Simulation summary

r2SCAN+rVV10 gives CuGaTeS [#9] a density of 5.45 g/cm³, an energy above competing phases of 37 meV/atom and a cohesive energy of 3.67 eV/atom.

DFT (r2SCAN) gives C40 tantalum disilicide a formation energy of -0.45 eV per atom. As measured, it has a formation enthalpy of -119.3 kJ/mol (298 K).

DFT (r2SCAN) predicts that Ho3ScO6 [#148] has a lattice thermal conductivity along a at 300 K by the Boltzmann equation in r2SCAN of 12.94 W/(m K), a lattice thermal conductivity along b at 300 K by the Boltzmann equation in r2SCAN of 12.94 W/(m K), a lattice thermal conductivity along c at 300 K by the Boltzmann equation in r2SCAN of 11.35 W/(m K), a free path beyond which half of the heat is carried at 300 K by the Boltzmann equation in r2SCAN of 135.0 nm, a mean lattice thermal conductivity with one isotope of each element at 300 K by the Boltzmann equation in r2SCAN of 12.41 W/(m K) and a share of the heat-carrying phonons' scattering that is by four-phonon collisions at 300 K by the Boltzmann equation in r2SCAN of 2.5 %.

G0W0@r2SCAN predicts that Ag2Au3 [#83] has a lifetime of electrons at 2 eV by G0W0 of 16.4 fs, an inelastic mean free path of electrons at 2 eV by G0W0 of 23.2 nm, an inelastic mean free path of electrons at 5 eV by G0W0 of 4.46 nm, a lifetime of holes at 2 eV by G0W0 of 30.1 fs and an inelastic mean free path of holes at 2 eV by G0W0 of 16.1 nm.

DFT (r2SCAN) predicts that SmNiSb2 [#129] has a formation energy of -0.79 eV per atom.

phonons at Γ and the response to a field (r2SCAN+rVV10) gives cubic K2Sn2O3 (temperature: 900, bands: hse06, carriers: electrons, doping: 19) a static permittivity, as AMSET was given it of 8.7 and a polar phonon's effective energy of 48 meV.

DFT (r2SCAN) gives EuAl2S4 [Cccm] a density of 3.43 g/cm³, an energy above competing phases of -70 meV/atom and a cohesive energy of 4.69 eV/atom.

DFT (r2SCAN) predicts that the (100) surface of rock-salt MgS [Fm-3m] has a surface energy of 0.49 J/m².

DFT (r2SCAN) gives MnP-type palladium monosilicide a density of 7.56 g/cm³, an energy above competing phases of 2 meV/atom, a cohesive energy of 4.89 eV/atom and a states at Fermi level of 0.25 per eV per atom. Measurements on it find a density of 7.69 g/cm³.

r2SCAN, from the optical spectrum predicts that Sc3ReO [#12] has a plasma energy of the free electrons of 2.54 eV.

r2SCAN+U gives Ra2Cu3O5 [Cmmm] a net magnetic moment of 0.00 μB per atom.

r2SCAN+rVV10 gives ScInTe2 [#166] a density of 5.72 g/cm³, an energy above competing phases of 21 meV/atom, a cohesive energy of 3.96 eV/atom and a states at Fermi level of 0.13 per eV per atom.

DFT (r2SCAN) gives NaCuNiSnO4 [#10] a net magnetic moment of 0.00 μB per atom.

DFT (r2SCAN) predicts that PdAs3 [#204] has a calculated band gap of 0.00 eV.

r2SCAN+rVV10 gives Ba3Sn2 [#139] a bulk modulus of 18 GPa.

DFT (r2SCAN) predicts that CuCNTe [#160] has an electron-phonon coupling λ with 0.1 holes per atom in r2SCAN of 0.21, a logarithmic mean energy of the phonons that couple with 0.1 holes per atom in r2SCAN of 8.0 meV, a superconducting temperature by anisotropic theory with 0.1 holes per atom in r2SCAN of 0.0 K and a superconducting temperature with 0.1 holes per atom in r2SCAN of 0.0 K.

r2SCAN+rVV10 predicts that CsRbSe5 [#19] has a formation energy of -0.73 eV per atom.

DFT (r2SCAN) gives pyrochlore Ca2Ir2O7 a depth of absorption at 30.4 nm by TDDFT of 14.2 nm, a depth of absorption at 58.4 nm by TDDFT of 8.9 nm, a reflectance at 30.4 nm by TDDFT of 2.35 % and a reflectance at 58.4 nm by TDDFT of 6.2 %.

r2SCAN+U predicts that SrCu(AsO4)F [P212121] has a volume of 12.8 Å³ per atom.

DFT (r2SCAN) gives PrMg5 [#191] a bulk modulus of 38 GPa.

DFT (r2SCAN) gives Pd2Se [#62] a density of 9.70 g/cm³, an energy above competing phases of 103 meV/atom, a cohesive energy of 3.75 eV/atom and a states at Fermi level of 0.56 per eV per atom.

r2SCAN with the gap of HSE06, with independent particles gives K2NaGaAs2 [#72] a highest principal refractive index at 1310 nm of 2.85.

linear response in r2SCAN gives Sc4Zn3Ga [R-3m] an electron-phonon coupling λ in r2SCAN of 0.25.

r2SCANh gives Bi2NiO6 [#136] a formation energy of -1.00 eV per atom.

r2SCAN+rVV10 gives ordered Hf0.5Zr0.5Se0.5S2.5 [#6] a shear modulus of 24 GPa and a Young's modulus of 60 GPa.

r2SCAN's bands fitted to HSE06's (with spin-orbit coupling) gives RbCu3Se2 [#164] (temperature: 600, bands: hse06, doping: 19) a band gap of the bands used, in HSE06 with spin-orbit coupling, negative for an overlap of 2.60 eV.

DFT (r2SCAN) gives Co [Fm-3m] (no spin) a formation energy of 0.50 eV per atom. In the lab, Co (β, fcc, Fm-3m) shows a formation enthalpy of 0.11 kcal/mol, or 0.00477 eV/atom (298 K, relative to hexagonal α-Co).

DFT (r2SCAN) predicts that SiTe2 [P-3m1] has a spin polarisation of the current, negative for the minority spin of 0.00 %, a lowest plasma frequency of any direction of 2.42 eV, a highest plasma frequency of any direction of 4.27 eV, a resistivity times mean free path of 21.2 10⁻¹⁶ Ω m², a resistivity times mean free path, along the best axis of 16.5 10⁻¹⁶ Ω m² and a resistivity times mean free path, along the worst axis of 48.9 10⁻¹⁶ Ω m².

HSE06 with spin-orbit coupling where it matters, averaged at 300 K, over all directions predicts that In3VO7 [#63] has a mean hole mass in HSE06 of 1.57 mₑ.

DFT (r2SCAN) predicts that Y3Pd4 [R-3] has a formation energy of -0.93 eV per atom. In the lab, it shows a formation enthalpy of -649.6 kJ/mol, or -0.9618 eV/atom (powder, direct synthesis calorimetry at 1473 K).

phonons alone in r2SCAN, at 300 K gives pentatitanium trisilicide (Ti5Si3) [#193] a mean free path of electrons at 300 K in r2SCAN, with any correction for spin-orbit coupling of 4.8 nm and a phonon-limited resistivity at 300 K in r2SCAN, with any correction for spin-orbit coupling of 46.14 μΩ cm.

DFT (r2SCAN) gives a (010)-oriented surface of Ba3TiTa4O15 [#7] a surface energy of 1.31 J/m².